Within isotropic Eliashberg theory in r²SCAN, ScTiN₂ [R3̄m] is found to have a superconducting temperature by isotropic Eliashberg theory in r2SCAN, with any correction for spin-orbit coupling of 1.8 K.
W₅Si₃ (pentatungsten trisilicide) [I4/mcm] was studied in r2SCAN meta-GGA, where its spin polarisation of the current, negative for the minority spin equals 0.00 %, its lowest plasma frequency of any direction equals 3.43 eV, its highest plasma frequency of any direction equals 3.73 eV, its resistivity times mean free path equals 15.9 10⁻¹⁶ Ω m², its resistivity times mean free path, along the best axis equals 15.2 10⁻¹⁶ Ω m² and its resistivity times mean free path, along the worst axis equals 17.7 10⁻¹⁶ Ω m².
orthorhombic perovskite calcium zirconium sulfide was studied in the Wannier-Mott model (on r²SCAN's masses and permittivity), where its binding energy of the exciton by the Wannier-Mott model equals 0.043 eV and its radius of the exciton by the Wannier-Mott model equals 20.1 Å.
Within HSE06 hybrid DFT, ordered Ga₀.₇₅Al₀.₂₅N [Pmn2₁] (temperature: 300, grain: 50) is found to have a lattice thermal conductivity along c at 300 K by the Boltzmann equation in HSE06 of 138.61 W/(m K) and a share of the lattice thermal conductivity in HSE06 at 300 K that is left in grains of 50 nm of 13.3 %.
AgMg₂InS₄ [Pmn2₁] (temperature: 300, mass of: Ag, mass: 63.5) was studied in Boltzmann equation in r²SCAN, with Ag's mass set to 63.5, where its mean lattice thermal conductivity at 300 K by the Boltzmann equation in r2SCAN, with one element's mass changed equals 3.47 W/(m K), its lattice thermal conductivity in its best direction at 300 K by the Boltzmann equation in r2SCAN, with one element's mass changed equals 3.82 W/(m K), its lattice thermal conductivity in its worst direction at 300 K by the Boltzmann equation in r2SCAN, with one element's mass changed equals 3.05 W/(m K), its ratio of the best direction's lattice thermal conductivity to the worst's at 300 K by the Boltzmann equation in r2SCAN, with one element's mass changed equals 1.25, its mean lattice thermal conductivity with one isotope of each element at 300 K by the Boltzmann equation in r2SCAN, with one element's mass changed equals 3.50 W/(m K) and its mean width of the phonons, as a share of their frequency, at 300 K by the Boltzmann equation in r2SCAN, with one element's mass changed equals 2.09 %.
Within r2SCAN meta-GGA, Hf3CSb [Cmcm] is found to have a volume of 17.9 Å³ per atom.
Ca4Cu3Mn2O4S4 [Ibam] was studied in PBEsol+DMFT at 600 K, paramagnetic, with an assumed rate for phonons, where its resistivity at 600 K by DMFT equals 1948 μΩ cm and its Seebeck coefficient at 600 K by DMFT equals -1.8 μV/K.
Within r²SCAN+DMFT at 600 K with a fixed double counting, paramagnetic, from the conductivity under 0.5 eV, LaYMn₄Si₄ [P4/mmm] is found to have a plasma energy of the conductivity under 0.5 eV by DMFT of 3.03 eV.
Within r2SCAN meta-GGA, YCo₂Ga₃ [P6/mmm] is found to have a root-mean-square Fermi velocity of 2.16 10⁵ m/s, a plasma frequency along a of 1.37 eV, a plasma frequency along b of 1.37 eV and a plasma frequency along c of 2.46 eV.
orthorhombic SiAs2 [Pbam] was studied in r²SCAN, of the electrons alone, at long wavelengths, where its refractive index equals 3.202 and its birefringence equals 0.458.
Rb2Ti4O9 [C2/m] (gap: own, wavelength: 589, thickness: 500) was studied in r²SCAN with independent particles and r²SCANh's gap, where absorption reaches 1 per μm (remark: by direct transitions alone, 0.08 eV above the indirect gap), where its photon energy at which absorption reaches 1 per μm equals 4.59 eV.
Within r2SCAN meta-GGA, ErNiSi3 [Cmmm] (remark: 4f moments left out) is found to have a net magnetic moment of 0.00 μB per atom.
Within r2SCAN meta-GGA, Mg₂In₃CrS₈ [R3̄m] (remark: without LO-TO splitting) is found to have a highest zone-center phonon frequency of 368 cm⁻¹.
Within HSE06 hybrid DFT, Ca₂Ga₂Br [P6₃/mmc] is found to have a computed band gap of 0.00 eV.
Within DFT (PBEsol), Sc₅S₆ [C2/m] is found to have a volume of 18.3 Å³ per atom.
SrCuO2 [Cmcm] was studied in r²SCAN+U, where its largest atomic moment equals 0.58 μB, its magnetisation equals 0.00 T and its lead of parallel spins over the best other order equals -158 meV per magnetic atom.
Within r2SCAN meta-GGA, the (211) surface of L12 ScIr3 [Pm-3m] is found to have a surface energy of 2.48 J/m².
Within AMSET without the carriers' screening of phonons (r²SCAN's bands fitted to HSE06's, with spin-orbit coupling), CuGaSnSe4 [I-4] is found to have a share of polar phonons in the pure crystal's scattering of electrons at 300 K of 97 %, a ratio of the best axis's peak power factor with electrons at 300 K by AMSET to the worst axis's at that doping of 1.4, a peak power factor with electrons at 300 K by AMSET along the best axis of 5.3 μW/(cm K²), a conductivity with 10¹⁹ electrons per cm³ at 300 K by AMSET of 349 S/cm and a mobility with 10¹⁹ electrons per cm³ at 300 K by AMSET of 218 cm²/(V s).
Within Boltzmann equation in r²SCAN+D4, LaBiO₂I₂ [P4mm] is found to have a mean width of the phonons, as a share of their frequency, in r2SCAN with dispersion forces at 300 K of 9.8 %.
Sc₄Sb₃Te [Cmmm] was studied in Eliashberg theory (on r²SCAN's linear response, with PBEsol's spin-orbit correction), where its thermodynamic critical field at 0 K equals 0 mT.
SrGa₂As₂ [P2/m] (wavelength: 589) was studied in HSE06 hybrid DFT, where its refractive index at 589 nm on HSE06's bands equals 3.86 and its birefringence at 589 nm on HSE06's bands equals 0.127.
Within r²SCAN+rVV10, tetragonal BTO is found to have a volume of 12.8 Å³ per atom. In experiments on it, the volume is 12.86 Å³/atom (diffraction).
Within r²SCAN, with independent particles, fcc titanium is found to have a film's extinction coefficient k at 193 nm of 1.40, a film's refractive index n at 193 nm of 0.92 and a thickness for an optical density of 3 at 193 nm of 81 nm.
Within AMSET without the carriers' screening of phonons (r²SCAN's bands fitted to HSE06's, with spin-orbit coupling), Ca3PbSe4 [Pmmm] is found to have a mobility of electrons at 600 K by AMSET of 21 cm²/(V s), a peak power factor with electrons at 600 K by AMSET of 19.4 μW/(cm K²), a Seebeck coefficient with 10¹⁹ electrons per cm³ at 600 K by AMSET of -424 μV/K, a peak figure of merit with electrons at 600 K for an assumed lattice of 0.76, a mobility of electrons at 600 K by AMSET along the second-best axis of 3 cm²/(V s) and a rate at which polar phonons scatter electrons in the pure crystal at 600 K of 263.1 per ps.
Within r²SCAN with the gap of HSE06, with independent particles, TiSn2O6 [P42/mnm] is found to have a highest principal long-wave refractive index of 2.16 and an energy of the single oscillator that stands for its dispersion of 8.4 eV.
Within DFT (PBEsol), Ti₄ZnBi₂ [I4/mcm] (wavelength: 555, thickness: 200) is found to have a yellowness b* of 1, a chroma C* of 1, a share of sunlight that a flat surface absorbs of 48 %, a transmittance of daylight through a film 200 nm thick of 0.00 %, a width of the hyperbolic range of photon energy of 0.00 eV and a contrast of the reflectance between polarisations at 555 nm of 1 points.
Within r2SCAN meta-GGA, CaIr₄Si₃ [P4/mmm] is found to have a plasma energy in r2SCAN of 5.14 eV, a resistivity at 300 K of a square wire 8 nm wide in r2SCAN of 24.7 μΩ cm, a phonon-limited resistivity at 77 K by Ziman's formula in r2SCAN of 1.86 μΩ cm, a Drude lifetime of the electrons at 300 K in r2SCAN of 15.7 fs, a rise of the phonon-limited resistivity with temperature at 300 K in r2SCAN of 0.374 % per K and a ratio of the highest to the lowest resistivity by direction in r2SCAN of 1.22.
Ca3UN4 [I4/mmm] was studied in r2SCAN meta-GGA, where its formation energy equals -1.50 eV per atom.
2H-copper scandium oxide (temperature: 300, bands: hse06, carriers: holes, doping: 19) was studied in phonons at Γ and the response to a field (r²SCAN), where its static permittivity, as AMSET was given it equals 12.5 and its polar phonon's effective energy equals 67 meV.
Within r2SCAN meta-GGA, the (011̄8) face of In₂Ti₅N₃ [R3̄m] is found to have a surface energy of 1.67 J/m².
Within r²SCAN+rVV10, half-Heusler ErNiBi is found to have a formation energy of -0.78 eV per atom.
Within HSE06, with r²SCAN's spin-orbit correction, orthorhombic zinc germanium nitride [Pna2₁] is found to have a computed band gap in the photodiode of 3.28 eV.